First-principles data

Formula  Symmetry  Case  Functional  Remark  Result  expt.
orthorhombic strontium palladium silicide SrPd4Si  Pmma, No. 51  neutral interstitial Sr, supercell of 24 atoms  HSE03  -  density of states within about 0.4 eV of the Fermi level 0.336 states/eV per atom  -
hexagonal tantalum selenide TaSe2  P-6m2, No. 187  -  LDA  -  density of states within about 0.4 eV of the Fermi level 0.674 states/eV per atom  -
orthorhombic magnesium zinc oxide Mg4Zn3O7  Imm2, No. 44  substitutional Cl on the O site (site 2 of 7), dopant: Cl, 14.3%  MS1  -  calculated gap between filled and empty levels 0.000 eV  -
Nb7C3N4  P-6m2  B substituting for C (site 2 of 2), 16.7% B  r2SCAN-L  -  density of states within about 0.4 eV of the Fermi level 0.482 states/eV per atom  -
tetragonal ordered Ga0.5Al0.5Sb  I-42d, No. 122  substitutional B on the Al site, 1 out of 10  r²SCAN  -  substitution energy 1.92 eV  -
(100) monoclinic lanthanum zirconium telluride LaZrTe3 surface  C2/m, No. 12  thickness t = 12.6 Å  HSE12s  -  work function 3.81 eV  -
rhombohedral ordered Mg0.5Hg0.5I  R-3m, No. 166  -  GGA-PBEsol  without LO-TO splitting  highest zone-center phonon frequency 284 cm-1  -
monoclinic Pd-Al compound Pd5Al2  C2/c, No. 15  -  r²SCAN  -  density of states within about 0.4 eV of the Fermi level 0.341 states/eV per atom  -
tetragonal titanium molybdenum germanide Ti2MoGe2  P4/mbm, No. 127  -  SOGGA  doubtful: it includes the strain energy of another functional's geometry  formation energy -0.66 eV/atom  -
(110) beta-BaZrF6 surface  -  thickness t = 12.6 Å  HSE  -  calculated smallest direct gap 8.575 eV  -
LiO  P-6m2  -  HSE  -  volume 8.2 Å³/atom  LiO (P63/mmc): volume 8.37 Å³/atom (diffraction)
(11-20) trigonal Ru-Co-Ag compound RuCo2Ag surface  P3m1, No. 156  thickness t = 5.3 Å  GGA-PBEsol  -  net magnetic moment 0.92 μB/atom  -